Task: estimate the OFR2 result for TiNbAu (space group P-3m1, no. 164).
Answer: theoretical band gap 0.00 eV

Task: estimate the r2SCAN+rVV10 result for InGaS3 (space group Cmc2_1, no. 36).
Answer: theoretical band gap 2.27 eV
Measurements on InGaS3 (P61) find a band gap of 2.73 eV (imaging spectroscopic ellipsometry).

Q: What does HSE06 give for CrFe4Pd (space group F-43m, no. 216)?
A: The theoretical band gap is 0.00 eV.

Q: What does LDA give for Mo6IrAl (space group P4/mmm, no. 123)?
A: The theoretical band gap is 0.00 eV.

Q: What does r2SCAN-L give for PtPd2Al (space group P4/mmm, no. 123) (constrained to the PtPd2In lattice)?
A: The theoretical band gap is 0.00 eV.

Q: What does HSE06 give for ordered YOCl0.5Br0.5 (space group P4mm, no. 99) (constrained to the La2O2ClBr lattice)?
A: The theoretical band gap is 5.51 eV.

Task: estimate the DD-r2SCANH result for NaInSTe (space group Cc, no. 9) (constrained to the NaGaSTe lattice).
Answer: theoretical band gap 3.27 eV

Q: What does HISS+SOC give for WOF3 (space group Cmcm, no. 63) (+2.4% (100) biaxial strain, out-of-plane dimension fixed)?
A: The theoretical band gap is 0.00 eV.